Calculations on a neutral Bi-on-Ga antisite (12-fold site) in Sr5Ga5Bi (P-6m2) (33-atom cell, from the pure elements) with r2SCAN+SOC (remark: doubtful: it includes the strain energy of another functional's geometry) yield a defect formation enthalpy ΔHf of 0.99 eV. With rev-vdW-DF2, we obtain for NiO (I4/mmm) a near-Fermi-level density of states (DOS, window half-width ≈ 0.4 eV) of 0.781 states/eV per atom, a spin polarisation of the electronic states near the Fermi level of -17.20 % and a highest spin magnetic moment among all atomic sites of 1.230 Bohr magnetons. When NiO (rocksalt (cubic), antiferromagnetic, Fm-3m) is measured, the ordered moment is 1.77 μB (for Ni). With rev-vdW-DF2, we obtain for SnZnCu2S4 (I-42m) a theoretical energy of the lowest unoccupied state relative to the highest occupied state of 0.042 eV. With DFT (r2SCAN), we obtain for substitutional As on the O site (As_O) (2-fold site) in shcherbinaite (V2O5) (1/20 substitution) a theoretical largest Eg near the Fermi energy of 0.817 eV and a theoretical energy of the lowest unoccupied state relative to the highest occupied state of 0.047 eV. Experiment gives undoped V2O5 (Pmmn) a band gap of 2.34 eV. Calculations on the (0 0 1) facet of Pd3K2Te4 (Fmmm) (20.2 Å thin film) with HSEsol yield a theoretical band gap of 0.93 eV. Calculations on Sn15BeRu8 (Imm2) with DFT (PBEsol) yield a near-Fermi-level density of states (DOS, window half-width ≈ 0.4 eV) of 0.657 states/eV per atom. With DFT (PBEsol), we obtain for Cu3Ag5 (R-3m) a near-Fermi-level density of states (DOS, window half-width ≈ 0.4 eV) of 0.300 states/eV per atom. Calculations on substitutional Bi on the Sn site (Bi_Sn) in SnRh3Sr2 (R-3m) (1/4 substitution) with DFT (PBEsol) yield a substitutional energy of 0.57 eV. Calculations on CsKO8Cl2 (R-3m) with DFT (PBEsol) yield a volume per atom of 17.1 Å3/atom. With DFT (PBEsol), we obtain for a neutral Si vacancy (site 3 of 3) in Ge2Si3 (I-4m2) (30-atom cell, Ge-rich) a defect formation enthalpy ΔHf of 2.97 eV. Calculations on Zr6N6TeS2 (P-31m) with DFT (LDA) (remark: doubtful: it includes the strain energy of another functional's geometry) yield a ΔHf of -1.88 eV/atom. With MS0, we obtain for neutral Cu on the Co site (Cu_Co) in Al6Cu2CoIr (P3m1) (40-atom supercell, elemental reference states) (remark: doubtful: it includes the strain energy of another functional's geometry) a defect formation enthalpy ΔHf of 0.34 eV. Calculations on the (0 0 1) facet of BiIn2Sr (Pmmn) (15.2 Å thin film) with PET-OMat-S (machine-learned potential) yield a surface energy σ of 0.42 J m-2. With DFT (LDA), we obtain for a film, in (110) orientation, of Al5IrFe4 (~8 Å thick) a work function φ of 4.74 eV. Calculations on substitutional I on the Te site (I_Te) in ordered BeSe0.5Te0.5 (I-42d) (1/16 substitution) with DFT (PBEsol) (remark: doubtful) yield a substitutional energy of 1.43 eV. With r2SCAN-L, we obtain for a two-dimensional (2D) nanosheet of PtSn2S4Se2 (Cm) (2L) a conduction-band effective mass of 1.05 m_e. Calculations on Mg3YPd4 (P4/mmm) with hybrid DFT (HSE06) yield a near-Fermi-level density of states (DOS, window half-width ≈ 0.4 eV) of 0.302 states/eV per atom. With PET-OMAD-S (machine-learned potential), we obtain for the neutral N self-interstitial (N_i) in In4Ca9N (P-1) (28-atom supercell, elemental reference states) a defect formation enthalpy ΔHf of -1.85 eV. Calculations on a neutral vacancy on the C sublattice (V_C) (site 3 of 3) in TaTi5C5 (P-1) (simulation box of 33 atoms) with hybrid DFT (HSE06) yield a near-Fermi-level density of states (DOS, window half-width ≈ 0.4 eV) of 0.271 states/eV per atom. Calculations on substitutional Ti on the Zr site (Ti_Zr) in ZrLaTe3 (C2/m) (1/6 substitution) with r2SCAN+D3(BJ)-ATM (remark: doubtful: it includes the strain energy of another functional's geometry) yield a substitutional energy of 0.27 eV. With DFT (r2SCAN), we obtain for the (1 0 0) facet of Ba4As2O (I4mm) (7.6 Å thin film) a work function φ of 2.48 eV. Calculations on a film, in (10-10) orientation, of PdCo (≈9-Å-thick layer, film plane {211} in the underlying cubic frame, outermost Pd exchanged for Cu) with DFT (PBEsol) yield a near-Fermi-level density of states (DOS, window half-width ≈ 0.2 eV) of 1.137 states/eV per atom, a spin polarisation of the electronic states near the Fermi level of -54.19 % and a highest spin magnetic moment among all atomic sites of 1.947 Bohr magnetons. Calculations on the (1 1 0) facet of GaRhSb (F-43m) (10.8 Å thin film) with r2SCAN+rVV10 yield a work function φ of 4.75 eV. With r2SCAN+D3(BJ)-ATM, we obtain for substitutional Sn on the P site (Sn_P) (site 2 of 2) in Ga6P5As (P31m) (1/15 substitution) a substitutional energy of 2.42 eV. With DFT (LDA), we obtain for substitutional Cd on the Al site (Cd_Al) in AlIn3AsSb3 (P3m1) (1/4 substitution) a near-Fermi-level density of states (DOS, window half-width ≈ 0.4 eV) of 0.181 states/eV per atom. Calculations on a neutral vacancy on the Ga sublattice (V_Ga) (site 3 of 3) in Al3Ga3NAs5 (Pm) (simulation box of 24 atoms) with DFT (r2SCAN) yield a near-Fermi-level density of states (DOS, window half-width ≈ 0.4 eV) of 0.312 states/eV per atom. Calculations on substitutional F on the O site (F_O) (site 2 of 4) in SiO2 (Pmma) (1/24 substitution) with GW (G₀W₀@r2SCAN) (remark: doubtful: the cell's symmetry or starting geometry may have kept it from a lower structure) yield a theoretical largest Eg near the Fermi energy of 4.602 eV and a theoretical energy of the lowest unoccupied state relative to the highest occupied state of 4.602 eV. In experiments on undoped SiO2 (quartz, P3121), the band gap is 9.0 eV (approximate). With DFT (PBEsol), we obtain for ZnAu2Y3 (P4/mmm) a single-crystal elastic constant C33 of 123.1 GPa, a single-crystal elastic constant C44 of 40.35 GPa, a Hill-averaged Poisson ratio of 0.313, a longitudinal sound speed in the polycrystalline material of 3.817 km/s, a shear sound speed (polycrystalline) of 1.990 km/s and a Debye temperature ΘD from the average sound velocity of 236.1 K. With DFT (r2SCAN), we obtain for a neutral vacancy on the In sublattice (V_In) in SnIn2Te (I-42d) (32-atom supercell, elemental reference states) (remark: doubtful) a defect formation enthalpy ΔHf of 1.45 eV. With DFT (PBEsol), we obtain for the neutral Ir self-interstitial (Ir_i) in Ir2CaBaN2 (P-4m2) (simulation box of 24 atoms) a near-Fermi-level density of states (DOS, window half-width ≈ 0.4 eV) of 0.327 states/eV per atom. Calculations on Sn2Lu (Cmcm) with r2SCAN+SOC yield a volume per atom of 25.0 Å3/atom. Calculations on Zn substituting for Al in LuAuAl (P31m) (1 in 9) with DFT (r2SCAN) yield a near-Fermi-level density of states (DOS, window half-width ≈ 0.4 eV) of 0.475 states/eV per atom.